First-principles data

We ran HSE06 on Sn3In5Ni4 (#215) and found that its volume is 19.5 Å³/atom.

We ran r2SCAN+D3(BJ) on CdSe (#225) ((001) plane strained biaxially by +1%) and found that its volume is 22.9 Å³/atom. In experiments on unstrained CdSe (P63mc), the volume is 28.05 Å³/atom (diffraction).

When TlSbBr6 (#12) is calculated with PET-MAD-S 1.6 (machine-learned potential) (remark: doubtful: it relaxed to a cell whose proportions differ from the given one's by over 8%), the volume is 37.0 Å³/atom.

When ZnSnCl6 (R-3) is calculated with r2SCAN, the volume is 23.2 Å³/atom.

When WC-type TaC is calculated with HSE06, the volume is 11.4 Å³/atom. Experimentally, TaC (Fm-3m) has a volume of 11.04 Å³/atom (diffraction).

When HfCrAs2 (#164) ((0001) plane strained biaxially by +2%) is calculated with r2SCAN, the volume is 19.0 Å³/atom.

When ScCo3B (Pm-3m) is calculated with BEEF-vdW, the volume is 11.6 Å³/atom.

When SbGaO2S (P4mm) is calculated with vdW-DF2, the volume is 17.3 Å³/atom.